* GaAl3PAs3 (Cm), +1.6% [010] uniaxial strain: SCAN hole effective mass (harmonic mean over directions) 0.239 m₀
* CaFe4O7 (C2/c): PBE+U unit-cell edge length a 14.19 Å, lattice constant b 9.674 Å, unit-cell parameter c 5.539 Å, conventional unit cell angle β 111.3 degrees
* HfGeZr2O8 (P1), -0.75% [100] uniaxial strain: DFT-PBE unit-cell edge length a 5.036 Å, lattice constant b 5.120 Å, unit-cell parameter c 5.409 Å, mass per unit volume 6.755 g/cc, average nearest-neighbor distance ⟨dNN⟩ 1.962 Å, shortest Ge–neighbor distance in the first coordination shell 1.827 Å
* InGa4P3As2 (R3m): DFT (LDA) calculated minimum direct band gap 0.761 eV
* Hg2Zn4Se3Te3 (P3m1): Stillinger-Weber (force field) volume 27.0 Å³ per atom
* HfWTi3C5 (R3m), (0001) in-plane biaxial strain of -1%: DFT-PBE out-of-plane strain normal to (0001) 0.599 %
* SnSi7C8 (P3m1), -3% uniaxial strain along [0001], other dimensions held: PBE+D3 E_strain 16.58 meV/atom, uniaxial stress (tension positive) -16.31 GPa
* 3C-SiC (F-43m): DFT (r2SCAN) (remark: doubtful: it includes the strain energy of another functional's geometry) energy per atom referenced to the P-6m2 structure -509.3 meV/atom
* CrTa2CN2 (Imm2): MACE-MPA-0 (machine-learned potential) (remark: without LO-TO splitting) ω_max(Γ) 570 cm-1
* PbO (Pmn2_1): SevenNet-0+D3(BJ) (machine-learned potential) volume 18.3 Å³ per atom; vs measured: PbO (P4/nmm): volume = 19.63 Å³/atom (78 K, diffraction)
* Ir2Au2Ga3Si3 (Pm), same cell size and shape as Ir2Au2Ga3Al3: revPBE density of states N(E) averaged over approximately EF ± 0.2 eV 0.333 states/eV per atom
* GaAlN2O8 (C2), (001) in-plane biaxial strain of +1.6%, no out-of-plane cell relaxation: HSE06@PBE calculated band-gap energy 6.16 eV
* Ti2MoCo (P2/m): DFT-PBEsol calculated band-gap energy 0.00 eV
* NaYIr5Cu5 (Cmm2), same cell size and shape as NaYIr5Au5: DFT-PBEsol average nearest-neighbor distance ⟨dNN⟩ 2.662 Å, mean first-shell distance at the Cu site 2.837 Å
* SnSi3 (P3m1): DFT (LDA) minimum optical phonon frequency ω_min at the Γ point (imaginary modes negative) 71.42 cm-1
* LaHfTaO6 (P312): DFT-PBE volume 14.5 Å³ per atom
* ZrSeTe (P3m1), same cell size and shape as PtSeTe: PBE+D3(BJ) (remark: doubtful: the average over energy may be far from the value at the Fermi level itself, and can even change the other way) density of states N(E) averaged over approximately EF ± 0.2 eV 0.330 states/eV per atom
* rutile HfO2: BLYP (remark: doubtful: it includes the strain energy of another functional's geometry) energy per atom referenced to the C2/m structure -3.14 meV/atom
* MoNiP2 (P-3m1), (0001) in-plane biaxial strain of +1.6%, no out-of-plane cell relaxation: DFT-PBEsol calculated band-gap energy 0.00 eV
* WSSe (P-6m2), same cell size and shape as ReSSe: rVV10 calculated band-gap energy 0.42 eV; vs measured: WSSe (P3m1): optical gap = 1.89 eV (film, 1 layer, 4 K, reflectance contrast and photoluminescence)
* MoSSe, two-dimensional structure, biaxially strained in plane by +1%: PET-OMAD-S (machine-learned potential) (remark: without LO-TO splitting) ω_max(Γ) 427 cm-1
* cubic pyrochlore Y2Ge2O7: LAK hole effective mass (harmonic mean over directions) 1.625 m₀
* Cd3SeTe2 (I-4m2): DFT-PBE elastic constant C33 50.91 GPa, elastic constant C44 17.08 GPa, νH 0.354, polycrystalline longitudinal sound velocity 3.237 km s⁻¹, polycrystalline transverse sound velocity 1.538 km s⁻¹, θD from the mean sound velocity 158.8 K
* hexagonal La2O3 (P-3m1), +3% biaxial strain in the (0001) plane: PW91 E_strain 19.67 meV/atom, mean in-plane stress (negative in compression) 5.911 GPa
* TaTiSe4 (P-3m1): PET-OMat-S (machine-learned potential) (remark: doubtful: it includes the strain energy of another functional's geometry) E_form -0.88 eV/atom
* PdAs (Cmc21): PET-OMat-S (machine-learned potential) E_form -0.31 eV/atom
* Ta3O7F (Cmmm): PET-OMat-S (machine-learned potential) volume 12.4 Å³ per atom
* GeSi2N4 (Pm): DFT-PBEsol effective mass of electrons 0.39 m₀
* Ni2InSb (P2_1), P = 4 GPa: DFT-PBE calculated band-gap energy 0.00 eV
* In5GaN6 (Cm), -1.6% [001] uniaxial strain: DFT (LDA) E_strain 1.854 meV/atom, uniaxial stress (tension positive) -2.366 GPa
* GaIn2As3 (Cmcm), at 1 GPa: PET-OMat-S (machine-learned potential) (remark: doubtful: it relaxed to a cell whose proportions differ from the given one's by over 8%) volume 26.1 Å³ per atom
* Mn2CoPt (P4/mmm): SevenNet-l3i5 (machine-learned potential) (remark: without LO-TO splitting) ω_max(Γ) 267 cm-1